## Ba5AuBi2 (space group I4/mcm)
PBE results
atomic volume: 42.7 Å^3/atom

## Ba3Ca3SnBi2 (space group P-62m)
r2SCAN+rVV10 results
calculated band gap E_g: 0.00 eV

## orthorhombic AlGdO3
r2SCAN+rVV10 results
net spin moment: 0.00 μB per atom

## cubic perovskite HgCsCl3
r2SCAN results
ΔH_f: -1.43 eV/atom

## V3TiC4 (space group #221)
r2SCAN results
bulk modulus: 306 GPa

## Mn4Ac6P4O7 (space group #115)
r2SCAN results
D_calc: 7.23 g/cm^3
formation energy with respect to competing phases: -109 meV atom⁻¹
E_coh: 5.72 eV/atom

## MgI2 (space group #227)
PBEsol results
electron–phonon contribution to dE_g/dT near 300 K (lattice held fixed): -0.747 meV/K
PBEsol high-frequency dielectric constant: 4.4
static dielectric permittivity ε_s from the PBEsol functional: 7.7
mean polar-mode phonon energy ħω from DFT-PBEsol: 29 meV

## Fe2Cs15O3 (space group #150)
r2SCAN results
D_calc: 1.88 g/cm^3
formation energy with respect to competing phases: 48 meV atom⁻¹
E_coh: 1.91 eV/atom
DOS at the Fermi level: 0.72 per eV per atom

## Al14Ni6Ce3Ge6 (space group #164)
r2SCAN results
D_calc: 5.13 g/cm^3
formation energy with respect to competing phases: 107 meV atom⁻¹
E_coh: 4.40 eV/atom
DOS at the Fermi level: 0.85 per eV per atom

## Cr3InSe2S4 (space group #44)
r2SCAN results
remark: the magnetic order is undecided
largest local moment: 2.90 μ_B
J_s: 0.51 T
energy of the lowest non-ferromagnetic order relative to the ferromagnetic state: 0.0 meV per magnetic atom

## Mn2Bi2Tl3Cl13 (space group #1)
r2SCAN results
atomic volume: 30.7 Å^3/atom

## Na4TiO4 (space group P-1)
PBE results
atomic volume: 14.1 Å^3/atom

## LiSrSb (space group Pnma)
HSEsol results
ΔH_f: -1.11 eV/atom

## VRuO4 (space group #109)
r2SCAN results
remark: the magnetic order is undecided
net spin moment: 0.17 μB per atom

## Cr2BeS4 (space group #74)
r2SCAN results
atomic volume: 16.4 Å^3/atom

## CuIr2Zr (space group #123)
r2SCAN results
D_calc: 14.89 g/cm^3
formation energy with respect to competing phases: 52 meV atom⁻¹
E_coh: 6.55 eV/atom
DOS at the Fermi level: 0.81 per eV per atom

## VCsO3 (space group #57)
r2SCAN results
atomic volume: 19.4 Å^3/atom
measured: volume 19.11 Å³/atom (diffraction)

## AlVTi4Te2 (space group #140)
r2SCAN results
shear modulus: 61 GPa
Young's modulus E: 155 GPa

## cubic antiperovskite Ca3SbN
HSE06 results
calculated band gap E_g: 1.09 eV

## Cs2Au3TlAs2 (space group R-3m)
HSE06 results
calculated band gap E_g: 0.92 eV

## K2NaYBi2 (space group Ibam)
r2SCAN+rVV10 results
D_calc: 4.40 g/cm^3
E_coh: 2.79 eV/atom

## KYS2O8 (space group #164)
r2SCAN results
ΔH_f: -2.24 eV/atom

## Cs2NiPO5H (space group #4)
r2SCAN results
atomic volume: 17.5 Å^3/atom

## GaZn2AuPo4 (space group #82)
r2SCAN+rVV10 results
D_calc: 8.00 g/cm^3
E_coh: 2.63 eV/atom
DOS at the Fermi level: 0.007 per eV per atom